First-principles data

* SrPbH2O2ClBr (P3m1, No. 156), 2 + 2 superlattice: HSE06 hybrid DFT optical transition energy (median) 8.742 eV
* SnPbBiSbO4Cl2 (Cm, No. 8), 2 + 2 superlattice: MACE-MPA-0 (machine-learned potential) shear modulus (VRH average) 16.71 GPa, aggregate Young's modulus Y (VRH) 44.18 GPa, isotropic Poisson ratio (VRH) 0.322, longitudinal sound speed in the polycrystalline material 3.097 km/s, isotropic aggregate V_S 1.588 km/s, Debye temperature Θ_D from the average sound velocity 195.7 K
* HfTaCr4 (F-43m, No. 216): WC (remark: doubtful: it includes the strain energy of another functional's geometry) heat of formation -0.12 eV per atom
* ordered Zr0.5Ti0.5Ir2Cu (P4/mmm, No. 123), 1 + 1 superlattice: r2SCAN meta-GGA calculated density 14.90 g/cm3, mean nearest-neighbour (NN) spacing 2.672 Å, a-axis lattice constant 3.962 Å, c lattice constant 7.348 Å, mean bond length at the Zr site for 12-fold coordination 2.776 Å, mean bond length at the Ti site for 12-fold coordination 2.695 Å
* Rb2CaMgSb2 (P-4m2): DFT (PBEsol) average volume per atom 36.3 Å³ per atom
* Nb2NiPtGe2 (Pmc2_1, No. 26), 1 + 1 superlattice: r2SCAN meta-GGA heat of formation -0.57 eV per atom
* NaSbSe2 (R-3m, No. 166): RPA@r²SCAN heat of formation -0.71 eV per atom
* IrGe (Pnma, No. 62): DFT-LDA (remark: doubtful: it includes the strain energy of another functional's geometry) heat of formation -0.32 eV per atom [measured: formation enthalpy -66.2 kJ/mol, or -0.343 eV per atom (by direct synthesis calorimetry)]